DFT results

Within PBEsol, MgZnO2 in Cm is found to have a lowest optical-branch frequency at the BZ center (negative for an imaginary mode) of 99.83 cm-1, an average electronic part of the relative permittivity of 3.767 and a polarization-averaged long-wavelength refractive index of 1.941.
ordered Na$_{0.6}$Li$_{0.4}$F in R-3m, No. 166 (uniaxial strain ε = +4.5% along [0001]) was studied in PET-MAD-S 1.6 (machine-learned potential), where its atomic volume equals 10.7 Å^3/atom.
Hf$_2$ZrVO$_8$ in Cmmm, No. 65 ((001) in-plane biaxial strain of -2.4%) was studied in PBEsol, where its atomic volume equals 11.4 Å^3/atom.
NaLaHfSnO6 in I-4 was studied in r2SCAN (remark: doubtful), where its m$_e$* equals 1.10 mₑ.
Within Stillinger-Weber (force field), Cd$_3$Hg$_3$S$_5$Se in P3m1, No. 156 is found to have an elastic constant C$_{44}$ of 26.83 GPa, a Poisson's ratio from the Hill-averaged bulk and shear moduli of 0.289, a longitudinal sound speed in the polycrystalline material of 3.995 km/s, a v$_t$ (polycrystal) of 2.176 km/s and a Debye temperature (elastic) of 245.7 K.
Within PBE, CuAl in Pm-3m is found to have an atomic volume of 13.4 Å^3/atom. Experimentally, CuAl (C2/m) has a volume of 14.03 Å³/atom (diffraction).
Within BLYP, fcc Fe in Fm-3m (remark: not the ground state; doubtful: the cell isn't fully relaxed) is found to have an atomic volume of 11.2 Å^3/atom. In the lab, Fe (Fm-3m) shows a volume of 11.89 Å³/atom (diffraction).
Within PBE+D3(BJ), SbVS$_4$ in P6$_3$/mmc, No. 194 (lattice fixed to that of SbVSe$_4$) is found to have a D(E) averaged from about 0.4 eV below to about 0.4 eV above E$_F$ of 0.668 states/eV per atom, a spin polarisation near the Fermi level of 55.13 % and a largest on-site spin moment of 1.121 Bohr magnetons.
Within PBEsol, F$_{6}$HgPt in R-3m is found to have an average distance from each atom to its closest neighbor of 1.998 angstrom and a lattice parameter c of 6.410 angstrom.
Within PBE, Ni$_3$Sn$_2$Sb$_2$ in C2/m, No. 12 (uniaxial strain ε = +1% along [001]) is found to have a cell parameter a of 12.31 angstrom, a b-axis lattice constant of 4.077 angstrom, a lattice parameter c of 5.357 angstrom, a ρ of 8.321 g cm⁻³, an average distance from each atom to its closest neighbor of 2.596 angstrom and a min. Sb–1NN distance of 2.543 angstrom.
Within SevenNet-l3i5 (machine-learned potential), zincblende AlSb is found to have an empirically estimated Vickers hardness of 2.459 GPa, a longitudinal sound speed in the polycrystalline material of 4.081 km/s, a v$_t$ (polycrystal) of 2.000 km/s and a Debye temperature (elastic) of 214.4 K. Measurements on it find a microindentation hardness of 400 kgf/mm² (sphalerite, 50 g load), a longitudinal speed of sound of 4.85 km/s (298 K), a transverse speed of sound of 2.84 km/s and a Debye temperature of 292 K (referred to 0 K).
A free-standing 2D crystal of Pt$_3$Se$_4$Te$_2$ (isotropic in-plane strain of +2%) was studied in PBEsol, where its D(E) averaged from about 0.2 eV below to about 0.2 eV above E$_F$ equals 0.293 states/eV per atom, its total energy per atom referenced to zero strain equals 8.711 meV/atom and its mean in-plane 2D stress (positive = tensile) equals 5.009 N/m.
Al$_2$B$_2$N$_3$P in Amm2, No. 38 was studied in PBE, where its atomic volume equals 10.1 Å^3/atom.
Within MACE-MPA-0 (machine-learned potential), B20 MnSi in P213 is found to have an atomic volume of 11.8 Å^3/atom. In the lab, it shows a volume of 11.82 Å³/atom (diffraction).
B1 VC was studied in PBEsol, where its cell parameter a equals 4.129 angstrom, its ρ equals 5.939 g cm⁻³, its average distance from each atom to its closest neighbor equals 2.065 angstrom, its min. C–1NN distance equals 2.065 angstrom and its first-shell C bond distance (max.) equals 2.065 angstrom. As measured, it has a = 4.18 Å (NaCl type) and a density of 5.8 g/cm³ (NaCl type, X-ray density).
β-Ga2O3 in C2/m (+3% uniaxial strain along [010]) was studied in PET-OMAD-S (machine-learned potential), where its atomic volume equals 10.7 Å^3/atom. Experiment gives unstrained Ga2O3 (C2/m) a volume of 10.44 Å³/atom (273 K, diffraction).